First-principles data

[PBE+D3(BJ)] Sn2InAuLi4 (R-3m, No. 166): D(E) averaged from about 0.2 eV below to about 0.2 eV above EF = 0.289 states/eV per atom
[DFT-PBE] matlockite-type BaFBr, +2.4% uniaxial strain along [110]: cell volume per atom = 26.3 Å3/atom [lab value: unstrained BaFBr (P4/nmm): volume = 25.20 Å³/atom (diffraction)]
[PBE+D3] indium arsenide (P4/mmm, No. 123): D(E) averaged from about 0.2 eV below to about 0.2 eV above EF = 0.520 states/eV per atom, Fermi-surface average of vF = 10.77 10⁵ m/s
[MACE-MPA-0 (machine-learned potential)] cesium tellurium chloride (Fm-3m, No. 225): cell volume per atom = 36.0 Å3/atom [lab value: volume = 31.65 Å³/atom (diffraction)]